Q: What does DFT-PBEsol give for Sr2FeCuO4 in Amm2, orthorhombic ((1,1) superlattice)?
A: The calculated energy gap is 0.00 eV.

Q: What does TPSS give for MgTaPtAu in P4/mmm, tetragonal ((2,2) superlattice)?
A: The atomic volume is 16.7 Å³ per atom.

Q: What does DFT-r2SCAN give for fluorite-type CuAl2?
A: The atomic volume is 15.7 Å³ per atom.
Experiment gives CuAl2 (I4/mcm) a volume of 14.96 Å³/atom (diffraction).

Q: What does DFT-r2SCAN give for TaNbZn4Tl2 in P4/mmm (1 + 1 superlattice) (remark: doubtful: the k-mesh, or the interpolation on it, may be too coarse)?
A: The optical reflectivity at a wavelength of 589 nm is 48.54 % and the imaginary refractive index (589 nm) is 2.356.

Q: What does DFT-r2SCAN give for MgYAu2Zn2 in P-3m1, trigonal?
A: The lattice parameter along the a axis is 4.460 Å, the c-axis lattice parameter is 6.592 Å, the mass per unit volume is 9.330 g/cc, the average nearest-neighbor distance is 2.728 Å and the average distance between Y and its 14 nearest neighbours is 3.191 Å.

Task: estimate the DFT-r2SCAN result for Zn2Cd2S2SeTe in C2 (1 + 1 superlattice).
Answer: photon energy at which the absorption coefficient reaches 10 μm⁻¹ 3.003 eV, optical reflectivity at a wavelength of 589 nm 21.51 %, 589 nm refractive index 2.716, imaginary refractive index (589 nm) 0.182, 193 nm refractive index 2.008 and imaginary refractive index (193 nm) 1.909

Task: estimate the TASK result for Ta2Nb2FePt in Cmme (1 + 1 superlattice).
Answer: electronic density of states near the Fermi level (within about 0.4 eV) 0.850 states/eV per atom

Q: What does DFT-r2SCAN give for W2IrRh in Pmma, orthorhombic ((1,1) superlattice)?
A: The formation energy per atom is -0.22 eV atom⁻¹.

Task: estimate the DFT-PBEsol result for TaNbN2 in Pmma (1 + 1 superlattice).
Answer: atomic volume 10.4 Å³ per atom

Task: estimate the DFT-PBEsol result for BaSr2TeS2 in Cc, monoclinic.
Answer: atomic volume 31.5 Å³ per atom

Q: What does PET-MAD-S 1.6 (machine-learned potential) give for ordered NbAs0.5P0.5 in Cm, monoclinic?
A: The incompressibility is 162 GPa.

Task: estimate the SCAN result for CeCoGeH in P4/nmm.
Answer: electronic density of states near the Fermi level (within about 0.4 eV) 2.475 states/eV per atom